monoclinic CrPTe₃ [C2/m] by r2SCAN+rVV10 => net magnetization 0.57 μB per atom
orthorhombic rubidium tetrafluoroaluminate [Ima2] by r²SCAN => formation enthalpy -3.65 eV atom⁻¹
KBaPt2P2 [P-3m1] by r²SCAN => net magnetization 0.00 μB per atom
orthorhombic Ti₄Mg₂C₃O₃ [Pmma] by r²SCAN => volume per atom 9.9 Å³ per atom
hexagonal thallous sulfide [P6₃/mmc] by r2SCAN+rVV10 => calculated band gap 0.00 eV [lab value: Tl2S (R-3): band gap = 1.0 eV (approximate)]
BeGeO3 [C2/m] by r²SCAN => energy separation to the next band at the valence band maximum 1.21 eV, smallest vertical gap to the next band up among states near the conduction band edge 1.73 eV, closest approach in energy of the top valence band to the next lower band around the VBM 0.87 eV, energy of the lowest opposite-spin conduction state above the conduction band minimum 0.00 eV, absolute VBM offset between spin channels 0.00 eV
tetragonal Al₂GaTi [I4/mmm] by phonons alone in PBEsol, at 300 K => electron mean free path λ (300 K) 14.7 nm
cubic ZnLiSi [F-43m] by PBEsol => logarithmically averaged phonon energy ħω_log 18.7 meV, London penetration depth λL in the clean limit 35 nm, coherence length ξ of the defect-free superconductor 808 nm, Fermi-surface variation of the superconducting energy gap Δ 18 %, λ⟨ω²⟩ 324 meV²
trigonal copper barium tin sulfide [P3₁21] by r²SCAN => lattice thermal conductivity along the most conductive direction at 300 K (BTE, r2SCAN) 1.88 W/mK, phonon mean free path at 50% cumulative lattice thermal conductivity at 300 K (BTE, r2SCAN) 70.4 nm, average LTC at 300 K excluding isotope scattering, from r2SCAN Boltzmann transport calculations 1.85 W/mK, 4-phonon to total scattering rate ratio for heat-carrying modes (phonon BTE, r2SCAN, 300 K) 8 %
beta-silver tetraiodocadmate [I-4] by r²SCAN => volume per atom 38.2 Å³ per atom
Na3HTe [Pm-3m] by r²SCAN => calculated Kane parameter Ep for the transition across the lowest direct bandgap 7.45 eV, calculated absorption onset offset E_onset − Eg 0.18 eV
monoclinic scandium orthoaluminate [C2/m] by r²SCAN => volume per atom 11.2 Å³ per atom [lab value: ScAlO3 (Pnma): volume = 9.30 Å³/atom (293 K, diffraction)]